HSE06 predicts that SrSc2O4 (Cmcm) has a κ_ph(300 K) along a from HSE06 Boltzmann transport calculations of 10.72 W/mK, a HSE06 phonon thermal conductivity in the b direction at 300 K from Boltzmann transport theory of 6.65 W/mK, a lattice part of the thermal conductivity parallel to c at 300 K (Boltzmann transport theory, HSE06 hybrid DFT) of 7.50 W/mK, a Λ at κ_cum/κ_L = 0.5 (HSE06 phonon BTE, 300 K) of 29.0 nm, an average lattice thermal conductivity without isotope scattering at 300 K from the Boltzmann transport equation using HSE06 of 8.31 W/mK and a 4ph share of the total scattering rate of heat-carrying phonons at 300 K (HSE06 phonon BTE) of 6.6 %.

HSE06 predicts that zincblende ZnS has a κ_ph(300 K) along a from HSE06 Boltzmann transport calculations of 35.43 W/mK, a HSE06 phonon thermal conductivity in the b direction at 300 K from Boltzmann transport theory of 35.43 W/mK, a lattice part of the thermal conductivity parallel to c at 300 K (Boltzmann transport theory, HSE06 hybrid DFT) of 35.43 W/mK, a Λ at κ_cum/κ_L = 0.5 (HSE06 phonon BTE, 300 K) of 306.1 nm, an average lattice thermal conductivity without isotope scattering at 300 K from the Boltzmann transport equation using HSE06 of 39.48 W/mK and a 4ph share of the total scattering rate of heat-carrying phonons at 300 K (HSE06 phonon BTE) of 17.5 %. Experimentally, ZnS (F-43m) has a thermal conductivity of 27 W/(m K) (cubic, single crystal, undoped) and a thermal conductivity of 0.264 W/(cm K) (zincblende, 273 K).

HSE06 predicts that HgCdSeS (R3m) has a κ_ph(300 K) along a from HSE06 Boltzmann transport calculations of 2.47 W/mK, a HSE06 phonon thermal conductivity in the b direction at 300 K from Boltzmann transport theory of 2.47 W/mK, a lattice part of the thermal conductivity parallel to c at 300 K (Boltzmann transport theory, HSE06 hybrid DFT) of 1.86 W/mK, a Λ at κ_cum/κ_L = 0.5 (HSE06 phonon BTE, 300 K) of 21.7 nm, an average lattice thermal conductivity without isotope scattering at 300 K from the Boltzmann transport equation using HSE06 of 2.29 W/mK and a 4ph share of the total scattering rate of heat-carrying phonons at 300 K (HSE06 phonon BTE) of 37.9 %.

HSE06 gives EuMoO4 (I41/a) (remark: without scattering by spins) a κ_ph(300 K) along a from HSE06 Boltzmann transport calculations of 2.98 W/mK, a HSE06 phonon thermal conductivity in the b direction at 300 K from Boltzmann transport theory of 2.98 W/mK, a lattice part of the thermal conductivity parallel to c at 300 K (Boltzmann transport theory, HSE06 hybrid DFT) of 2.51 W/mK, an average lattice thermal conductivity without isotope scattering at 300 K from the Boltzmann transport equation using HSE06 of 2.86 W/mK and a largest principal value of the lattice thermal conductivity tensor at 300 K (HSE06, phonon BTE) of 2.98 W/mK.

HSE06 gives CdAl4As4S (R3m) a κ_ph(300 K) along a from HSE06 Boltzmann transport calculations of 25.28 W/mK, a HSE06 phonon thermal conductivity in the b direction at 300 K from Boltzmann transport theory of 25.28 W/mK, a lattice part of the thermal conductivity parallel to c at 300 K (Boltzmann transport theory, HSE06 hybrid DFT) of 8.68 W/mK, a Λ at κ_cum/κ_L = 0.5 (HSE06 phonon BTE, 300 K) of 93.1 nm, an average lattice thermal conductivity without isotope scattering at 300 K from the Boltzmann transport equation using HSE06 of 19.99 W/mK and a 4ph share of the total scattering rate of heat-carrying phonons at 300 K (HSE06 phonon BTE) of 14.0 %.

HSE06 gives Na2InAlTe4 (I-4) a κ_ph(300 K) along a from HSE06 Boltzmann transport calculations of 0.97 W/mK, a HSE06 phonon thermal conductivity in the b direction at 300 K from Boltzmann transport theory of 0.97 W/mK, a lattice part of the thermal conductivity parallel to c at 300 K (Boltzmann transport theory, HSE06 hybrid DFT) of 0.92 W/mK, a Λ at κ_cum/κ_L = 0.5 (HSE06 phonon BTE, 300 K) of 27.2 nm, an average lattice thermal conductivity without isotope scattering at 300 K from the Boltzmann transport equation using HSE06 of 0.96 W/mK and a 4ph share of the total scattering rate of heat-carrying phonons at 300 K (HSE06 phonon BTE) of 22.5 %.

HSE06 gives InGaF6 (R-3) a κ_ph(300 K) along a from HSE06 Boltzmann transport calculations of 3.56 W/mK, a HSE06 phonon thermal conductivity in the b direction at 300 K from Boltzmann transport theory of 3.56 W/mK, a lattice part of the thermal conductivity parallel to c at 300 K (Boltzmann transport theory, HSE06 hybrid DFT) of 4.87 W/mK, a Λ at κ_cum/κ_L = 0.5 (HSE06 phonon BTE, 300 K) of 12.1 nm, an average lattice thermal conductivity without isotope scattering at 300 K from the Boltzmann transport equation using HSE06 of 4.00 W/mK and a 4ph share of the total scattering rate of heat-carrying phonons at 300 K (HSE06 phonon BTE) of 15.4 %.

HSE06 gives rhombohedral LaWN3 a κ_ph(300 K) along a from HSE06 Boltzmann transport calculations of 7.72 W/mK, a HSE06 phonon thermal conductivity in the b direction at 300 K from Boltzmann transport theory of 7.72 W/mK, a lattice part of the thermal conductivity parallel to c at 300 K (Boltzmann transport theory, HSE06 hybrid DFT) of 6.61 W/mK, a Λ at κ_cum/κ_L = 0.5 (HSE06 phonon BTE, 300 K) of 15.8 nm, an average lattice thermal conductivity without isotope scattering at 300 K from the Boltzmann transport equation using HSE06 of 7.36 W/mK and a 4ph share of the total scattering rate of heat-carrying phonons at 300 K (HSE06 phonon BTE) of 6.0 %.

HSE06 gives BaY2O4 (Pnma) a κ_ph(300 K) along a from HSE06 Boltzmann transport calculations of 3.67 W/mK, a HSE06 phonon thermal conductivity in the b direction at 300 K from Boltzmann transport theory of 8.13 W/mK, a lattice part of the thermal conductivity parallel to c at 300 K (Boltzmann transport theory, HSE06 hybrid DFT) of 3.07 W/mK, a Λ at κ_cum/κ_L = 0.5 (HSE06 phonon BTE, 300 K) of 26.0 nm, an average lattice thermal conductivity without isotope scattering at 300 K from the Boltzmann transport equation using HSE06 of 4.97 W/mK and a 4ph share of the total scattering rate of heat-carrying phonons at 300 K (HSE06 phonon BTE) of 6.0 %. Experimentally, it has a thermal conductivity of 3.1 W/(m K) (orthorhombic, 298 K) and a thermal conductivity of 3.9 W/(m K) (polycrystal, 88% dense, 298 K, laser flash with Neumann-Kopp heat capacity).

HSE06 predicts that Ho3OsO7 (C2221) (remark: without scattering by spins) has a κ_ph(300 K) along a from HSE06 Boltzmann transport calculations of 2.04 W/mK, a HSE06 phonon thermal conductivity in the b direction at 300 K from Boltzmann transport theory of 1.99 W/mK, a lattice part of the thermal conductivity parallel to c at 300 K (Boltzmann transport theory, HSE06 hybrid DFT) of 3.09 W/mK, an average lattice thermal conductivity without isotope scattering at 300 K from the Boltzmann transport equation using HSE06 of 2.38 W/mK and a largest principal value of the lattice thermal conductivity tensor at 300 K (HSE06, phonon BTE) of 3.09 W/mK.

HSE06 gives wurtzite GaN (P63mc) a κ_ph(300 K) along a from HSE06 Boltzmann transport calculations of 237.08 W/mK, a HSE06 phonon thermal conductivity in the b direction at 300 K from Boltzmann transport theory of 237.08 W/mK, a lattice part of the thermal conductivity parallel to c at 300 K (Boltzmann transport theory, HSE06 hybrid DFT) of 231.88 W/mK, a Λ at κ_cum/κ_L = 0.5 (HSE06 phonon BTE, 300 K) of 352.6 nm, an average lattice thermal conductivity without isotope scattering at 300 K from the Boltzmann transport equation using HSE06 of 319.98 W/mK and a 4ph share of the total scattering rate of heat-carrying phonons at 300 K (HSE06 phonon BTE) of 5.5 %. When it is measured, the thermal conductivity is 2 W/(cm K) (single crystal, 1e+18 carriers per cm³, in the basal plane, 298 K, n-type, laser flash) and the thermal conductivity is 200 W/(m K) (along c).

HSE06 gives Sr3IrO6 (P21/c) (remark: without scattering by spins) a κ_ph(300 K) along a from HSE06 Boltzmann transport calculations of 1.94 W/mK, a HSE06 phonon thermal conductivity in the b direction at 300 K from Boltzmann transport theory of 1.79 W/mK, a lattice part of the thermal conductivity parallel to c at 300 K (Boltzmann transport theory, HSE06 hybrid DFT) of 2.07 W/mK, an average lattice thermal conductivity without isotope scattering at 300 K from the Boltzmann transport equation using HSE06 of 1.95 W/mK and a largest principal value of the lattice thermal conductivity tensor at 300 K (HSE06, phonon BTE) of 2.13 W/mK.

HSE06 gives AgMg2GaS4 (I-42m) a κ_ph(300 K) along a from HSE06 Boltzmann transport calculations of 3.87 W/mK, a HSE06 phonon thermal conductivity in the b direction at 300 K from Boltzmann transport theory of 3.87 W/mK, a lattice part of the thermal conductivity parallel to c at 300 K (Boltzmann transport theory, HSE06 hybrid DFT) of 3.45 W/mK, a Λ at κ_cum/κ_L = 0.5 (HSE06 phonon BTE, 300 K) of 60.4 nm, an average lattice thermal conductivity without isotope scattering at 300 K from the Boltzmann transport equation using HSE06 of 3.77 W/mK and a 4ph share of the total scattering rate of heat-carrying phonons at 300 K (HSE06 phonon BTE) of 19.1 %.

HSE06 predicts that CuZn2(AsO4)2 (P-1) (remark: without scattering by spins) has a κ_ph(300 K) along a from HSE06 Boltzmann transport calculations of 7.12 W/mK, a HSE06 phonon thermal conductivity in the b direction at 300 K from Boltzmann transport theory of 5.96 W/mK, a lattice part of the thermal conductivity parallel to c at 300 K (Boltzmann transport theory, HSE06 hybrid DFT) of 3.84 W/mK, an average lattice thermal conductivity without isotope scattering at 300 K from the Boltzmann transport equation using HSE06 of 5.56 W/mK and a largest principal value of the lattice thermal conductivity tensor at 300 K (HSE06, phonon BTE) of 7.30 W/mK.

HSE06 predicts that Mg4HgSe5 (R3m) has a κ_ph(300 K) along a from HSE06 Boltzmann transport calculations of 6.50 W/mK, a HSE06 phonon thermal conductivity in the b direction at 300 K from Boltzmann transport theory of 6.50 W/mK, a lattice part of the thermal conductivity parallel to c at 300 K (Boltzmann transport theory, HSE06 hybrid DFT) of 1.62 W/mK, a Λ at κ_cum/κ_L = 0.5 (HSE06 phonon BTE, 300 K) of 30.6 nm, an average lattice thermal conductivity without isotope scattering at 300 K from the Boltzmann transport equation using HSE06 of 5.12 W/mK and a 4ph share of the total scattering rate of heat-carrying phonons at 300 K (HSE06 phonon BTE) of 21.3 %.

HSE06 gives inverse spinel NiGa2O4 (Imma) (remark: without scattering by spins) a κ_ph(300 K) along a from HSE06 Boltzmann transport calculations of 34.95 W/mK, a HSE06 phonon thermal conductivity in the b direction at 300 K from Boltzmann transport theory of 34.81 W/mK, a lattice part of the thermal conductivity parallel to c at 300 K (Boltzmann transport theory, HSE06 hybrid DFT) of 35.74 W/mK, an average lattice thermal conductivity without isotope scattering at 300 K from the Boltzmann transport equation using HSE06 of 35.71 W/mK and a largest principal value of the lattice thermal conductivity tensor at 300 K (HSE06, phonon BTE) of 35.74 W/mK. When NiGa2O4 (alloy, Fd-3m) is measured, the thermal conductivity is 9 W/(m K) (film, 50 nm, 295 K, time-domain thermoreflectance).

HSE06 gives NiRhTeO6 (P42nm) (remark: without scattering by spins) a κ_ph(300 K) along a from HSE06 Boltzmann transport calculations of 26.79 W/mK, a HSE06 phonon thermal conductivity in the b direction at 300 K from Boltzmann transport theory of 26.79 W/mK, a lattice part of the thermal conductivity parallel to c at 300 K (Boltzmann transport theory, HSE06 hybrid DFT) of 37.51 W/mK, an average lattice thermal conductivity without isotope scattering at 300 K from the Boltzmann transport equation using HSE06 of 31.31 W/mK and a largest principal value of the lattice thermal conductivity tensor at 300 K (HSE06, phonon BTE) of 37.51 W/mK.

HSE06 predicts that CuHg2InSe4 (Cm) (remark: k-mesh untested) has a κ_ph(300 K) along a from HSE06 Boltzmann transport calculations of 0.79 W/mK, a HSE06 phonon thermal conductivity in the b direction at 300 K from Boltzmann transport theory of 1.02 W/mK, a lattice part of the thermal conductivity parallel to c at 300 K (Boltzmann transport theory, HSE06 hybrid DFT) of 0.73 W/mK, an average lattice thermal conductivity without isotope scattering at 300 K from the Boltzmann transport equation using HSE06 of 0.86 W/mK and a largest principal value of the lattice thermal conductivity tensor at 300 K (HSE06, phonon BTE) of 1.02 W/mK.

HSE06 gives In2O3 (Pbcn) a κ_ph(300 K) along a from HSE06 Boltzmann transport calculations of 10.82 W/mK, a HSE06 phonon thermal conductivity in the b direction at 300 K from Boltzmann transport theory of 10.87 W/mK, a lattice part of the thermal conductivity parallel to c at 300 K (Boltzmann transport theory, HSE06 hybrid DFT) of 10.89 W/mK, a Λ at κ_cum/κ_L = 0.5 (HSE06 phonon BTE, 300 K) of 81.3 nm, an average lattice thermal conductivity without isotope scattering at 300 K from the Boltzmann transport equation using HSE06 of 10.88 W/mK and a 4ph share of the total scattering rate of heat-carrying phonons at 300 K (HSE06 phonon BTE) of 4.0 %. When In2O3 (Ia-3) is measured, the thermal conductivity is 13.1 W/(m K) (300 K) and the thermal conductivity is 15 W/(m K) (single crystal, 300 K).

HSE06 gives La2SnSe (I41/amd) (remark: without scattering by electrons; metallic, and in good metals electrons carry most of the heat; the lattice part leaves out scattering by electrons, so may be too high) a κ_ph(300 K) along a from HSE06 Boltzmann transport calculations of 10.70 W/mK, a HSE06 phonon thermal conductivity in the b direction at 300 K from Boltzmann transport theory of 10.70 W/mK, a lattice part of the thermal conductivity parallel to c at 300 K (Boltzmann transport theory, HSE06 hybrid DFT) of 8.16 W/mK, an average lattice thermal conductivity without isotope scattering at 300 K from the Boltzmann transport equation using HSE06 of 10.07 W/mK and a largest principal value of the lattice thermal conductivity tensor at 300 K (HSE06, phonon BTE) of 10.70 W/mK.

HSE06 predicts that Ca2Ni3O8 (C2/m) has a κ_ph(300 K) along a from HSE06 Boltzmann transport calculations of 15.42 W/mK, a HSE06 phonon thermal conductivity in the b direction at 300 K from Boltzmann transport theory of 22.55 W/mK, a lattice part of the thermal conductivity parallel to c at 300 K (Boltzmann transport theory, HSE06 hybrid DFT) of 25.47 W/mK, a Λ at κ_cum/κ_L = 0.5 (HSE06 phonon BTE, 300 K) of 73.0 nm, an average lattice thermal conductivity without isotope scattering at 300 K from the Boltzmann transport equation using HSE06 of 21.39 W/mK and a 4ph share of the total scattering rate of heat-carrying phonons at 300 K (HSE06 phonon BTE) of 2.4 %.

HSE06 gives ordered Mg0.75Zn0.25S (P-43m) a κ_ph(300 K) along a from HSE06 Boltzmann transport calculations of 17.81 W/mK, a HSE06 phonon thermal conductivity in the b direction at 300 K from Boltzmann transport theory of 17.81 W/mK, a lattice part of the thermal conductivity parallel to c at 300 K (Boltzmann transport theory, HSE06 hybrid DFT) of 17.81 W/mK, a Λ at κ_cum/κ_L = 0.5 (HSE06 phonon BTE, 300 K) of 73.2 nm, an average lattice thermal conductivity without isotope scattering at 300 K from the Boltzmann transport equation using HSE06 of 18.76 W/mK and a 4ph share of the total scattering rate of heat-carrying phonons at 300 K (HSE06 phonon BTE) of 8.9 %.

HSE06 predicts that Al6Ge5 (R-3c) has a κ_ph(300 K) along a from HSE06 Boltzmann transport calculations of 6.07 W/mK, a HSE06 phonon thermal conductivity in the b direction at 300 K from Boltzmann transport theory of 6.07 W/mK, a lattice part of the thermal conductivity parallel to c at 300 K (Boltzmann transport theory, HSE06 hybrid DFT) of 7.03 W/mK, a Λ at κ_cum/κ_L = 0.5 (HSE06 phonon BTE, 300 K) of 197.4 nm, an average lattice thermal conductivity without isotope scattering at 300 K from the Boltzmann transport equation using HSE06 of 6.48 W/mK and a 4ph share of the total scattering rate of heat-carrying phonons at 300 K (HSE06 phonon BTE) of 8.7 %.

HSE06 gives Mg2VO3 (P-3m1) (remark: without scattering by spins) a κ_ph(300 K) along a from HSE06 Boltzmann transport calculations of 32.15 W/mK, a HSE06 phonon thermal conductivity in the b direction at 300 K from Boltzmann transport theory of 32.15 W/mK, a lattice part of the thermal conductivity parallel to c at 300 K (Boltzmann transport theory, HSE06 hybrid DFT) of 23.76 W/mK, an average lattice thermal conductivity without isotope scattering at 300 K from the Boltzmann transport equation using HSE06 of 31.35 W/mK and a largest principal value of the lattice thermal conductivity tensor at 300 K (HSE06, phonon BTE) of 32.15 W/mK.

HSE06 gives ZnBeSe2 (I-42d) a κ_ph(300 K) along a from HSE06 Boltzmann transport calculations of 17.83 W/mK, a HSE06 phonon thermal conductivity in the b direction at 300 K from Boltzmann transport theory of 17.83 W/mK, a lattice part of the thermal conductivity parallel to c at 300 K (Boltzmann transport theory, HSE06 hybrid DFT) of 18.15 W/mK, a Λ at κ_cum/κ_L = 0.5 (HSE06 phonon BTE, 300 K) of 172.4 nm, an average lattice thermal conductivity without isotope scattering at 300 K from the Boltzmann transport equation using HSE06 of 19.22 W/mK and a 4ph share of the total scattering rate of heat-carrying phonons at 300 K (HSE06 phonon BTE) of 8.0 %.

HSE06 gives MnGa2O4 (Imma) (remark: without scattering by spins) a κ_ph(300 K) along a from HSE06 Boltzmann transport calculations of 15.26 W/mK, a HSE06 phonon thermal conductivity in the b direction at 300 K from Boltzmann transport theory of 16.36 W/mK, a lattice part of the thermal conductivity parallel to c at 300 K (Boltzmann transport theory, HSE06 hybrid DFT) of 17.15 W/mK, an average lattice thermal conductivity without isotope scattering at 300 K from the Boltzmann transport equation using HSE06 of 16.33 W/mK and a largest principal value of the lattice thermal conductivity tensor at 300 K (HSE06, phonon BTE) of 17.15 W/mK.

HSE06 predicts that Ag2CdZn3In2S8 (P1) has a κ_ph(300 K) along a from HSE06 Boltzmann transport calculations of 4.25 W/mK, a HSE06 phonon thermal conductivity in the b direction at 300 K from Boltzmann transport theory of 3.72 W/mK, a lattice part of the thermal conductivity parallel to c at 300 K (Boltzmann transport theory, HSE06 hybrid DFT) of 3.70 W/mK, a Λ at κ_cum/κ_L = 0.5 (HSE06 phonon BTE, 300 K) of 174.0 nm, an average lattice thermal conductivity without isotope scattering at 300 K from the Boltzmann transport equation using HSE06 of 3.91 W/mK and a 4ph share of the total scattering rate of heat-carrying phonons at 300 K (HSE06 phonon BTE) of 22.5 %.

HSE06 predicts that Al4TiO8 (C2/m) has a κ_ph(300 K) along a from HSE06 Boltzmann transport calculations of 11.16 W/mK, a HSE06 phonon thermal conductivity in the b direction at 300 K from Boltzmann transport theory of 30.69 W/mK, a lattice part of the thermal conductivity parallel to c at 300 K (Boltzmann transport theory, HSE06 hybrid DFT) of 14.29 W/mK, a Λ at κ_cum/κ_L = 0.5 (HSE06 phonon BTE, 300 K) of 34.3 nm, an average lattice thermal conductivity without isotope scattering at 300 K from the Boltzmann transport equation using HSE06 of 19.13 W/mK and a 4ph share of the total scattering rate of heat-carrying phonons at 300 K (HSE06 phonon BTE) of 5.4 %.